Simulation summary

hexagonal strontium manganese trioxide (P6$_3$/mmc, #194)
functional: PBE0
calculated band gap: 4.4 eV
measured: SrMnO3 (4H hexagonal perovskite, P63/mmc): band gap 2.5 eV (film, UV-Vis transmission)

Al$_2$O$_3$ (aluminum(III) oxide) (Pbcn, #60)
functional: HSE06
calculated band gap: 7.5 eV
measured: Al2O3 (phase not stated): band gap 8.85 eV (perpendicular orientation)

YTaGe (P4/nmm, #129)
functional: r2SCAN
calculated band gap: 0.0 eV

Ba$_3$Ir$_2$O$_9$ (R-3c, #167)
functional: r2SCAN
calculated band gap: 1.1 eV

SrCu6As4 (I4/mmm)
functional: optB86b-vdW
calculated band gap: 0.0 eV

LiAsTeO$_6$ (P312, #149)
functional: r2SCAN
calculated band gap: 3.5 eV

Bi2ClF5 (Immm)
functional: an optimally tuned hybrid with spin-orbit coupling
calculated band gap: 5.3 eV

V$_5$SiC$_2$ (I4/mcm, #140)
functional: r2SCAN
calculated band gap: 0.0 eV

BaSe$_2$S (P2$_1$, #4)
functional: HSE06
calculated band gap: 2.1 eV

Mn$_3$Fe$_3$Ga$_2$ (Pmmm, #47)
functional: r2SCAN
calculated band gap: 0.0 eV

Sr$_4$IrO$_6$ (R-3c, #167)
functional: r2SCAN
calculated band gap: 0.1 eV

Ba$_3$Al$_3$N$_5$ (P-1, #2)
functional: r2SCAN
calculated band gap: 2.1 eV

KScSiO$_4$ (P31c, #159)
functional: DD-RSH-CAM
calculated band gap: 8.4 eV

Os$_2$Si$_3$ (osmium sesquisilicide) (P-4c2, #116)
functional: GW (G0W0 from r²SCAN)
calculated band gap: 1.1 eV
measured: Os2Si3 (Ru2Si3 type, orthorhombic, Pbcn): band gap 2.3 eV (300 K, direct)

NaCuS$_2$ (Pnnm, #58)
functional: HSE06
calculated band gap: 1.4 eV

BaSrS2 (P4/mmm)
functional: HSE06
calculated band gap: 3.2 eV

Ba$_2$As$_2$Se$_5$ (P2$_1$, #4)
functional: GW (G0W0 from HSE06)
calculated band gap: 2.1 eV
measured: band gap 1.45 eV (monoclinic Ba2As2Se5 type, powder, diffuse reflectance)

orthorhombic Nb₂NdO₆F (Imma, orthorhombic)
functional: HSE06
remark: 4f levels left out
calculated band gap: 4.0 eV

Ge$_2$TeSe (R-3m, #166)
functional: r2SCAN
calculated band gap: 0.3 eV

WAl$_6$Ge (P312, #149)
functional: r2SCAN
calculated band gap: 0.0 eV

La$_2$Os (Pnma, #62)
functional: r2SCAN
calculated band gap: 0.0 eV

Mg$_2$Al$_2$Te$_2$S$_3$ (P-3m1, #164)
functional: HSE06
calculated band gap: 3.1 eV

BaIn$_4$Se$_7$ (Pmn2$_1$, #31)
functional: HSE06
calculated band gap: 2.2 eV

InGaSeS$_2$ (Cmc2$_1$, #36)
functional: HSE06
calculated band gap: 2.4 eV

Zn$_5$TeSe$_4$ (I-4, #82)
functional: DD-RSH-CAM with spin-orbit coupling
calculated band gap: 2.8 eV

BeAlH5 (P21)
functional: r2SCAN
calculated band gap: 4.2 eV

CaV$_2$O$_6$ (calcium metavanadate) (C2/m, #12)
functional: GW (G0W0 from r²SCAN)
calculated band gap: 5.1 eV

AlCrF$_6$ (Fm-3m, #225)
functional: HSE06
calculated band gap: 5.3 eV

BaCd$_2$Cl$_6$ (P-31m, #162)
functional: HSE06
calculated band gap: 5.3 eV

NbGaGe (Cmcm)
functional: r2SCAN
calculated band gap: 0.0 eV

NaSrAs (P-62m, #189)
functional: HSE06
calculated band gap: 1.6 eV

Sc$_3$Ni$_4$Ge$_4$ (Immm, #71)
functional: r2SCAN
calculated band gap: 0.0 eV